Calculated properties

At the GGA-PBEsol level, SrTe3 in P-421m, no. 113 shows a second-order elastic constant C13 of 21.29 GPa, a second-order elastic constant C33 of 67.93 GPa, a second-order elastic constant C44 of 23.00 GPa, a Voigt-Reuss-Hill Poisson ratio ν_VRH of 0.253, a polycrystalline longitudinal sound velocity of 3.218 km/s and a transverse acoustic velocity vT in polycrystalline form of 1.850 km/s.
At the DFT-LDA level, AuSiY in P63/mmc, no. 194 shows a volume per atom of 19.6 Å³/atom. In experiments on AuSiY (P63mc), the volume is 20.03 Å³/atom (diffraction).
According to optB86b-vdW, Co7Mo in P-6m2, no. 187 has a heat of formation of 0.02 eV/atom.
At the GGA-PBEsol level, AsB7N3P3 in Imm2, no. 44 (+0.8% strain applied along the [001] axis) shows a strain energy of 0.663 meV atom⁻¹ and an axial stress under uniaxial loading (tensile positive) of 3.135 GPa.
According to MACE-MPA-0 (machine-learned potential), In2OTi6 in P-3m1, no. 164 (initial structure: P-3m1) has a second-order elastic constant C44 of 61.09 GPa, a Voigt-Reuss-Hill Poisson ratio ν_VRH of 0.299, a polycrystalline longitudinal sound velocity of 5.779 km/s, a transverse acoustic velocity vT in polycrystalline form of 3.092 km/s and a ΘD (elastic) of 405.0 K.
According to r²SCAN, C3HfSiTa3 in R3m, no. 160 has a volume per atom of 12.9 Å³/atom.
At the PET-OMat-S (machine-learned potential) level, Ge4HfMo2V3 in Amm2, no. 38 shows a K0 of 165 GPa.
At the HSE level, CoGePtSi in Pmc21, no. 26 (under +5.4% shear between [001] and [100]) shows a near-Fermi-level density of states (DOS, window half-width ≈ 0.2 eV) of 0.115 states/eV per atom, a strain energy of 14.33 meV atom⁻¹ and a tangential stress of 6.139 GPa.
At the BEEF-vdW level, Co6Nb7 μ phase (pressurized to 12 GPa) shows a near-Fermi-level density of states (DOS, window half-width ≈ 0.4 eV) of 1.027 states/eV per atom.
At the GGA-PBEsol level, Na2TlCl5 in I4mm shows an average electron effective mass of 0.54 mₑ.
At the r²SCAN level, AgAlPbTe4 in I-4 shows a mass density of 5.801 g/cm3, a mean nearest-neighbor separation of 2.697 Å, a length of lattice vector a of 6.369 Å, a length of lattice vector c of 12.03 Å and a mean distance between the lead site and the 4 closest atoms of 2.895 Å.
According to SCAN+rVV10, CsRbLaRuO6 in F-43m has a calculated E_gap of 0.00 eV.
At the OFR2 level, Co4FeSn5 in P4/mmm, no. 123 (remark: doubtful: it includes the strain energy of another functional's geometry) shows a heat of formation of 0.20 eV/atom.
At the SCAN level, Cl4CsK2Tl in P2/m, no. 10 (under biaxial strain of +1.5% in the (010) plane) shows a volume per atom of 34.4 Å³/atom.
According to r²SCAN, La3AuGa5 in P-62m has a mass density of 7.629 g/cm3, a mean nearest-neighbor separation of 2.912 Å, a length of lattice vector a of 7.376 Å, a length of lattice vector c of 4.445 Å and a mean distance between the gold site and the 9 closest atoms of 2.903 Å.
At the CHGNet 0.3.0 (machine-learned potential) level, BaSe in P63/mmc, no. 194 shows a volume per atom of 45.5 Å³/atom. Measurements on BaSe (Fm-3m) find a volume of 35.94 Å³/atom (diffraction).